DFT results

| crystal | space group | case | theory | remark | result | experiment |
|---|---|---|---|---|---|---|
| Ga3InN3Sb | Pmm2 | - | PET-OMat-S (machine-learned potential) | - | energy of formation -0.11 eV per atom | - |
| ordered NiIn1.25Ga0.75 | P-43m | in the unit cell of Pt4In5Ga3 | DFT (r2SCAN) | doubtful | density of states within about 0.4 eV of the Fermi level 0.454 states/eV per atom | - |
| ordered Hg0.25Zn0.75Te | Cm | - | DFT (PBEsol) | - | volume 29.3 Å³ per atom | - |
| NbSbBr | P3m1 | - | DFT (LDA) | - | density of states within about 0.2 eV of the Fermi level 0.663 states/eV per atom; mean Fermi velocity 3.671 10⁵ m/s | - |
| In2Zr3Sr3N2 | P-4m2 | - | DFT (PBEsol) | - | energy of formation -0.61 eV per atom | - |
| ordered Mg0.6Cd0.4O | I4/mmm | - | DFT (PBE) | - | mean electron mass 0.23 electron masses | - |
| TaZr | P-3m1 | - | EAM (force field) | doubtful: it relaxed to a cell whose proportions differ from the given one's by over 8% | bulk modulus 111 GPa | - |
| Sc4YBN6 | P4mm | - | MACE-MPA-0 (machine-learned potential) | without LO-TO splitting | top optical phonon 1020 cm⁻¹ | - |
| Tc2Fe2O7 | I4_1/amd | - | DFT (r2SCAN) | - | calculated gap between filled and empty bands at the mesh's k-points, which can be wider than the band gap (0 if under 0.1 eV) 0.00 eV | - |
| AlB5N6 | Cm | (001)-plane biaxial strain: +0.8% | DFT (LDA) | - | longest distance from B to its first shell of neighbours 1.644 Å; strain normal to the (001) plane -0.252 % | - |
| NbTiHfN3 | P-3m1 | - | PET-OMat-S (machine-learned potential) | - | volume 10.8 Å³ per atom | - |
| IrCo3 | Pm-3m | - | DFT (PBEsol) | doubtful | net moment 1.29 μB per atom | - |
| ordered Ta0.75Nb0.25S2 | - | two-dimensional (2D) nanosheet, in-plane εxx = εyy = +2% | DFT (r2SCAN) | - | work function 6.13 eV | - |
| Ba3SeTe2 | P3m1 | P3m1 order with 31% unlike pairs | DFT (PBE) | doubtful: it includes the strain energy of another functional's geometry | energy relative to the P-6m2 order with 38% unlike pairs -6.410 meV/atom | - |
| Al4Ge | R-3m | - | DFT (r2SCAN) | doubtful | mean electron mass 0.23 electron masses | - |
| Pb3ZrTi2O9 | Cmm2 | +2.25% shear strain between [010] and [100] | MACE-MPA-0 (machine-learned potential) | - | energy relative to the unstrained cell 0.975 meV/atom; shear stress 0.937 GPa | - |
| TiCu | P-6m2 | at 7.5 GPa | PW91 | - | density of states within about 0.2 eV of the Fermi level 0.969 states/eV per atom; mean Fermi velocity 3.139 10⁵ m/s | - |
| BN | Fmm2 | uniaxially strained by -1% along [010] | rev-vdW-DF2 | - | longest distance from N to its first shell of neighbours 1.449 Å; mean transverse strain -0.001 % | - |
| bcc W | - | - | DFT (PBE) | - | bulk modulus 305 GPa | bulk modulus = 311 GPa (293 K) |
| SrGa2TiO6 | P4/mmm | - | DFT (r2SCAN) | - | energy of formation -2.12 eV per atom | - |
| Pb3HgSe4 | R-3m | - | GFN1-xTB (tight binding) | without LO-TO splitting | top optical phonon 201 cm⁻¹ | - |
| TaLi2SbO6 | R3 | - | DFT (PBEsol) | - | elastic Debye temperature 601.4 K | - |
| ordered Ga0.5Al0.5N | R3m | +2.25% shear deformation between [11-20] and [1-100] | SevenNet-0 (machine-learned potential) | - | energy relative to the unstrained cell 2.001 meV/atom; shear stress 2.550 GPa | - |
| Co7GeSi | P3m1 | - | DFT (PBE) | - | volume 11.1 Å³ per atom | - |
| PbPtSeTe | P4/mmm | - | DFT (PBEsol) | - | bulk modulus 81 GPa | - |
| ZrLu3Se4 | Pm-3m | - | DFT (r2SCAN) | - | density 8.922 g/cm³; mean distance to the nearest neighbour 2.788 Å; lattice constant a 5.577 Å; mean distance from the Se site to its 6 nearest neighbours 2.788 Å | - |
| SnInAg | P3m1 | - | SevenNet-l3i5 (machine-learned potential) | - | shear modulus (Hill average) 5.57 GPa; Young's modulus (Hill average) 16.11 GPa; Poisson's ratio (Hill average) 0.446; longitudinal speed of sound in a polycrystal 2.721 km/s; transverse speed of sound in a polycrystal 0.849 km/s; elastic Debye temperature 99.18 K | - |
| NbAs | I4_1md | (001)-plane biaxial strain: -1.2% | DFT (PBE) | - | calculated band gap 0.00 eV | unstrained NbAs (I41md): band gap = 0 eV (a metal, no gap) |
| ordered Cd0.2Zn0.8Se | I-4m2 | +0.75% shear deformation between [110] and [001] | DFT (PBEsol) | - | mean electron mass 0.08 electron masses | - |
| ordered Si0.375Ge0.625 | P3m1 | - | PBE0 | - | calculated band gap 1.48 eV | - |
| SnHfGe2O8 | Cmm2 | (010)-plane biaxial strain: -2.4% | SevenNet-l3i5 (machine-learned potential) | - | energy relative to the unstrained cell 23.16 meV/atom; mean in-plane stress, positive in tension -14.57 GPa | - |
| bcc Ta | - | - | DFT (PBEsol) | - | density 16.95 g/cm³; mean distance to the nearest neighbour 2.845 Å; lattice constant a 3.285 Å; mean distance from the Ta site to its 8 nearest neighbours 2.845 Å | density = 16.654 g/cm³ (given as specific gravity), a = 3.3 Å (bcc, bulk) |